{"formula": "MnFeB2", "sg": "#38", "case": "under biaxial strain of +1.5% in the (001) plane", "xc": "HSE06", "net magnetization [μB/atom]": 1.29, "expt.": "unstrained MnFeB2 (alloy, Pnma): saturation moment per atom 0.6816 μB (magnetometry)"}